Computed values

Within SevenNet-l3i5 (machine-learned potential), CoPtGeSi in Pmc2₁ (under uniaxial strain of -4.5% in the [100] direction) is found to have an E_strain of 4.935 meV/atom and a σ_uniaxial (tensile > 0) of -2.304 GPa. Within MACE-MPA-0 (machine-learned potential), MoGeSi in Cm (remark: without LO-TO splitting) is found to have a maximum zone-center phonon frequency (no LO-TO splitting) of 363 cm^-1. Within optB88-vdW, L12 In₃Y is found to have a cell volume per atom of 25.2 Å³/atom. Experimentally, it has a volume of 24.33 Å³/atom (diffraction). Within PET-MAD-S 1.6 (machine-learned potential), ZnPbMgS₃ in P3m1 is found to have a minimum optical phonon frequency ω_min at the Γ point (imaginary modes negative) of 60.91 cm^-1. cubic SrF2 in Fm-3m was studied in PBEsol, where its static dielectric constant ε_0 equals 7.1. As measured, it has a static permittivity of 6.465 (300 K, capacitance at 1 kHz). Within PBE, V₂Au₄O₇ in P3̄m1 (in the unit cell of Tl₄V₂O₇) is found to have a calculated energy band gap of 0.00 eV. Within r2SCAN, NbSiC₂ in P3m1 is found to have an enthalpy of formation of -0.07 eV/atom. TiC in P6₃mc was studied in MACE-MPA-0 (machine-learned potential), where its cell volume per atom equals 12.0 Å³/atom. Experiment gives TiC (Fm-3m) a volume of 10.13 Å³/atom (diffraction). Nb₂TiWO₈ in Pm (under uniaxial strain of +1% in the [001] direction) was studied in PET-OMat-S (machine-learned potential), where its cell volume per atom equals 11.9 Å³/atom. SnHfSr₂O₆ in I4/m was studied in SevenNet-0+D3(BJ) (machine-learned potential), where its enthalpy of formation equals -2.97 eV/atom. Within PBE, Sn₂PbBaO₆ in I4̄2m (+3% equibiaxial strain in (001), other strain components zero) is found to have an average nearest-neighbor distance ⟨d_NN⟩ of 2.258 Å, a shortest center-to-vertex distance in the O coordination polyhedron of 2.102 Å and a maximum distance from O to its first-shell neighbors of 2.153 Å. BaSb₂O₆ in P3̄1m (+2.4% (0001) biaxial strain) was studied in PBE (remark: without LO-TO splitting), where its maximum zone-center phonon frequency (no LO-TO splitting) equals 605 cm^-1. Within CHGNet 0.3.0 (machine-learned potential), TiBiLaScO₆ in R3 is found to have a bulk modulus B_0 of 92 GPa. Within r2SCAN, Sn₂ZnMgO₆ in R3 is found to have a cell volume per atom of 11.3 Å³/atom. SrSbFeMnO₆ in R3 was studied in PET-OMat-S (machine-learned potential), where its minimum optical phonon frequency ω_min at the Γ point (imaginary modes negative) equals 92.95 cm^-1. ordered Sn₀.₅Ge₀.₅Te in R3̄m (under uniaxial strain of -1% in the [112̄0] direction) was studied in PET-OMat-S (machine-learned potential), where its cell volume per atom equals 29.8 Å³/atom. Within RPBE, ordered AlP₀.₅As₀.₅ in P3m1 is found to have a CBM effective mass of 0.35 m0. As₂P₅I₃ in Cm (P = 6 GPa) was studied in LDA (remark: doubtful), where its electronic density of states near the Fermi level (within about 0.2 eV) equals 0.330 states/eV per atom. Within r2SCAN, Mg₅PbS₃Se₃ in Cm (P = 2 GPa) is found to have a cell volume per atom of 25.1 Å³/atom. GeC in Cm was studied in PBE, where its calculated energy band gap equals 0.00 eV. Within PBEsol, NiCo₂RuSi₈ in Pmmm (+1.5% (001) biaxial strain) is found to have an electronic density of states near the Fermi level (within about 0.4 eV) of 0.358 states/eV per atom and a ⟨σ_∥⟩ (tension positive) of 3.230 GPa. Within r2SCAN, InTi₃O₆ in R3 is found to have an electronic density of states near the Fermi level (within about 0.2 eV) of 0.399 states/eV per atom, a spin polarization ratio near the Fermi energy of 99.62 % and a largest local magnetic moment (spin contribution) of 0.964 μ_B. Within HSEsol, In₂GeSiO₇ in Cm is found to have a calculated E_g^dir of 3.894 eV. Within EAM (force field), Al₅CuMoW in P4/mmm (remark: without LO-TO splitting) is found to have a maximum zone-center phonon frequency (no LO-TO splitting) of 288 cm^-1.